DFT results

Crystal & Space group & System & Method & Result & experimental value \\
\hline
SrAgBi & #186 & - & r2SCAN meta-GGA & modulus of rigidity (Hill average) 24.05 GPa; E$_{Hill}$ 59.06 GPa; elastic modulus C$_{11}$ 98.85 GPa; elastic modulus C$_{12}$ 40.72 GPa; elastic modulus C$_{13}$ 16.01 GPa; elastic modulus C$_{33}$ 35.34 GPa & - \\
Ge2InGaBi2Se2 & P3m1 & 1 + 1 superlattice & MACE-MPA-0+D3(BJ) (machine-learned potential) & modulus of rigidity (Hill average) 10.06 GPa; E$_{Hill}$ 27.31 GPa; elastic modulus C$_{11}$ 56.69 GPa; elastic modulus C$_{12}$ 28.48 GPa; elastic modulus C$_{13}$ 28.28 GPa; elastic modulus C$_{33}$ 29.38 GPa & - \\
Mn2CoRhZn4 & P4/mmm & 1 + 1 superlattice & DFT (PBEsol) & modulus of rigidity (Hill average) 56.34 GPa; E$_{Hill}$ 149.9 GPa; elastic modulus C$_{11}$ 184.9 GPa; elastic modulus C$_{12}$ 141.8 GPa; elastic modulus C$_{13}$ 126.9 GPa; elastic modulus C$_{33}$ 171.1 GPa & - \\
Ni$_{6}$CuAu & #13 & superlattice period 2 + 2 & MACE-MPA-0 (machine-learned potential) & modulus of rigidity (Hill average) 72.40 GPa; E$_{Hill}$ 190.9 GPa; ν$_{H}$ 0.318; v$_{L}$ (polycrystal) 5.047 km s⁻¹; speed of sound (shear waves, polycrystal) 2.606 km s⁻¹; Debye temperature from elastic wave velocities 380.1 K & - \\
zinc-blende SiGe & F-43m & - & MACE-MPA-0 (machine-learned potential) & modulus of rigidity (Hill average) 42.90 GPa; E$_{Hill}$ 108.2 GPa; elastic modulus C$_{11}$ 115.4 GPa; elastic modulus C$_{12}$ 55.12 GPa; elastic modulus C$_{44}$ 54.34 GPa; ν$_{H}$ 0.260 & - \\
Co$_{4}$ZrTiSi$_{4}$ & #59 & superlattice period 2 + 2 & PET-OMat-S (machine-learned potential) & modulus of rigidity (Hill average) 85.72 GPa; E$_{Hill}$ 220.8 GPa; ν$_{H}$ 0.288; v$_{L}$ (polycrystal) 6.855 km s⁻¹; speed of sound (shear waves, polycrystal) 3.742 km s⁻¹; Debye temperature from elastic wave velocities 525.6 K & - \\
CsRbCaMgSb$_{2}$ & #6 & superlattice period 2 + 2 & DFT (PBEsol) & modulus of rigidity (Hill average) 11.24 GPa; E$_{Hill}$ 28.43 GPa; ν$_{H}$ 0.265; v$_{L}$ (polycrystal) 3.004 km s⁻¹; speed of sound (shear waves, polycrystal) 1.699 km s⁻¹; Debye temperature from elastic wave velocities 168.2 K & - \\
CaIrPtGe$_{2}$ & #129 & - & SevenNet-0 (machine-learned potential) & modulus of rigidity (Hill average) 18.75 GPa; E$_{Hill}$ 53.38 GPa; elastic modulus C$_{11}$ 124.8 GPa; elastic modulus C$_{12}$ 101.3 GPa; elastic modulus C$_{13}$ 112.0 GPa; elastic modulus C$_{33}$ 177.7 GPa & - \\
2H-GeC & - & - & GFN1-xTB (tight binding) & modulus of rigidity (Hill average) 109.2 GPa; E$_{Hill}$ 266.8 GPa; elastic modulus C$_{11}$ 317.4 GPa; elastic modulus C$_{12}$ 93.35 GPa; elastic modulus C$_{13}$ 61.89 GPa; elastic modulus C$_{33}$ 370.9 GPa & - \\
Ta$_{3}$W$_{3}$Au$_{2}$ & #155 & superlattice period 1 + 1 & PET-OMAD-S (machine-learned potential) & modulus of rigidity (Hill average) 62.14 GPa; E$_{Hill}$ 171.1 GPa; highest Gamma-point phonon wavenumber of the calculated cell 217.9 cm-1; ν$_{H}$ 0.376; v$_{L}$ (polycrystal) 4.100 km s⁻¹; speed of sound (shear waves, polycrystal) 1.825 km s⁻¹ & - \\
galena (PbS) & Fm-3m & - & DFT-LDA & modulus of rigidity (Hill average) 34.87 GPa; E$_{Hill}$ 88.75 GPa; elastic modulus C$_{11}$ 163.2 GPa; elastic modulus C$_{12}$ 15.95 GPa; elastic modulus C$_{44}$ 20.04 GPa; ν$_{H}$ 0.273 & shear modulus = 32.6 GPa (galena, isotropic mean value for mineral), Young's modulus = 70.2 GPa (300 K, ultrasonic pulse-echo), C11 = 127 GPa (rock salt, 300 K), C12 = 29.8 GPa (galena, single crystal, 298 K), C44 = 24.8 GPa (galena, single crystal, 298 K), Poisson's ratio = 0.27 (295 K, Voigt-Reuss-Hill average of measured elastic constants) \\
HfZrNi$_{4}$Si$_{4}$ & #67 & superlattice period 2 + 2 & MACE-MPA-0 (machine-learned potential) & modulus of rigidity (Hill average) 79.50 GPa; E$_{Hill}$ 204.6 GPa; ν$_{H}$ 0.286; v$_{L}$ (polycrystal) 5.961 km s⁻¹; speed of sound (shear waves, polycrystal) 3.261 km s⁻¹; Debye temperature from elastic wave velocities 452.4 K & - \\
Nb2Ru3Ge2 & R3m & - & PET-OMat-S (machine-learned potential) & modulus of rigidity (Hill average) 77.21 GPa; E$_{Hill}$ 205.6 GPa; elastic modulus C$_{11}$ 319.6 GPa; elastic modulus C$_{12}$ 153.3 GPa; elastic modulus C$_{13}$ 147.8 GPa; elastic modulus C$_{33}$ 296.8 GPa & - \\
Nb2SeS & Pmm2 & 1 + 1 superlattice & PET-OMat-S (machine-learned potential) & modulus of rigidity (Hill average) 71.77 GPa; E$_{Hill}$ 183.9 GPa; ν$_{H}$ 0.281; v$_{L}$ (polycrystal) 5.707 km s⁻¹; speed of sound (shear waves, polycrystal) 3.149 km s⁻¹; Debye temperature from elastic wave velocities 406.1 K & - \\
RhAuCd$_{2}$In$_{2}$ & #99 & superlattice period 1 + 1 & PET-MAD-S 1.6 (machine-learned potential) & modulus of rigidity (Hill average) 11.18 GPa; E$_{Hill}$ 31.97 GPa; highest Gamma-point phonon wavenumber of the calculated cell 185.7 cm-1; ν$_{H}$ 0.429; v$_{L}$ (polycrystal) 3.121 km s⁻¹; speed of sound (shear waves, polycrystal) 1.097 km s⁻¹ & - \\
PtGaSi & #129 & - & SevenNet-l3i5 (machine-learned potential) & modulus of rigidity (Hill average) 11.22 GPa; E$_{Hill}$ 32.56 GPa; elastic modulus C$_{11}$ 126.4 GPa; elastic modulus C$_{12}$ 91.34 GPa; elastic modulus C$_{13}$ 119.4 GPa; elastic modulus C$_{33}$ 150.7 GPa & - \\